Calculated properties

FeNi3Al4 [P4/mmm, #123] by r2SCAN meta-GGA => atomic volume 12 Å3/atom
1T-TaSe2 [P-3m1, #164], uniaxial [1-100] strain of +2% by vdW-DF3-opt2 => atomic volume 22 Å3/atom [experiment: unstrained TaSe2 (P63/mmc): volume = 21.58 Å³/atom (diffraction)]
Au2InScSe3S [P1, #1] by r2SCAN meta-GGA => atomic volume 25 Å3/atom
AgIn2AsTe2 [I-4m2, #119] by HSE12s => atomic volume 32 Å3/atom